Crystal	Symmetry	System	Method	Remark	Result	measured
cubic perovskite CsCdF3	Pm-3m	+2% biaxial strain in the (111) plane	PBE	-	static permittivity 10.7	-
BiSbS3	-	sheet, +0.8% biaxial strain in its plane	PBEsol	-	mean distance to the nearest neighbour 2.730 Å; height between the outermost atoms 6.475 Å; shortest distance from Bi to its first shell of neighbours 2.715 Å; longest distance from Bi to its first shell of neighbours 2.952 Å	-
hcp Co	-	-1.2% (0001) biaxial strain	MEAM (force field)	without LO-TO splitting	top optical phonon 269 cm-1	-
As	#194	-	r2SCAN+D3(BJ)	doubtful	density of states within about 0.4 eV of the Fermi level 0.379 states/eV per atom	-
Ag3BiO3	#161	-	MACE-MPA-0 (machine-learned potential)	-	bulk modulus 23 GPa	-
CrF6Li2	#136	-	PET-OMat-S (machine-learned potential)	-	elastic constant C44 18.73 GPa	-
AlCZn	#216	-	r2SCAN+SOC	-	energy of formation 0.81 eV/atom	-
GaIn2S3	#71	-1.5% (001) biaxial strain	PBE	-	density of states within about 0.2 eV of the Fermi level 0.338 states/eV per atom; energy relative to the unstrained cell 2.850 meV/atom; mean in-plane stress, positive in tension -1.376 GPa	-
AlAs4B3	#187	-	PBE+D3	-	energy of formation 0.65 eV/atom	-
Cu3PS4	#31	under +4.5% shear between [100] and [001]	PBEsol	doubtful	mean electronic relative permittivity 10.30; long-wavelength refractive index (mean over directions) 3.209	-
As2Ga5InSb4	#156	-	PET-MAD-S 1.6 (machine-learned potential)	-	elastic constant C44 27.64 GPa; Poisson's ratio (Hill average) 0.254; Vickers hardness (empirical estimate) 4.632 GPa; longitudinal speed of sound in a polycrystal 4.120 km/s; transverse speed of sound in a polycrystal 2.367 km/s; elastic Debye temperature 258.4 K	-
HfSSe	#10	uniaxially strained by -1% along [001]	PET-OMat-S+D3(BJ) (machine-learned potential)	without LO-TO splitting	top optical phonon 312 cm-1	-
AlBi2O6Ru	#225	P = 8 GPa	PBE	-	density of states within about 0.2 eV of the Fermi level 0.440 states/eV per atom; spin polarisation near the Fermi level -21.19 %	-
La2O6PbTi	#148	-	r2SCANh	-	computed smallest direct gap 3.230 eV	-
Ba3In2O6	I4/mmm	-2.4% uniaxial strain along [001]	PBEsol	-	lattice constant a 4.209 Å; lattice constant c 21.01 Å; density 6.583 g/cm³; mean distance to the nearest neighbour 2.228 Å; shortest distance from In to its first shell of neighbours 2.055 Å; longest distance from In to its first shell of neighbours 2.136 Å	unstrained Ba3In2O6 (I4/mmm): a = 4.192, c = 21.689 Å (diffraction)
AlInTe3	#194	P = 6 GPa	PBE	-	change in volume -10.47 %	-
LaCuOSe	P4/nmm	+2% biaxial strain in the (001) plane	PBE	-	strain normal to the (001) plane -2.262 %	-
NaCl-type BrNa	-	P = 6 GPa	HSE06	-	computed smallest direct gap 5.963 eV	BrNa (Fm-3m) at ambient pressure: band gap = 7.4 eV
HfN7V2Zr4	#8	-	PET-MAD-S 1.6 (machine-learned potential)	-	shear modulus (Hill average) 124.0 GPa; Young's modulus (Hill average) 314.1 GPa; Poisson's ratio (Hill average) 0.267; longitudinal speed of sound in a polycrystal 7.026 km/s; transverse speed of sound in a polycrystal 3.963 km/s; elastic Debye temperature 587.1 K	-
Ge2SSe3Sn2	#6	-	rev-vdW-DF2	-	lattice constant a 4.464 Å; lattice constant b 3.985 Å; lattice constant c 11.16 Å; density 5.450 g/cm³; mean distance to the nearest neighbour 2.642 Å; β of the conventional cell 90.14 °	-
O6Sr2TiZr	#25	-	PBE	doubtful: it includes the strain energy of another functional's geometry	energy of formation -3.28 eV/atom	-
AlIn	#166	-	PBEsol	-	volume 21.0 Å³/atom	-
Co2Si2Zr	#139	-3% (110) biaxial strain	PBEsol	-	density of states within about 0.2 eV of the Fermi level 0.571 states/eV per atom	-
Al3GaIn2N6	#8	-2.25% biaxial strain parallel to (001), zero out-of-plane strain	HSE06@PBE	-	computed band gap 3.08 eV	-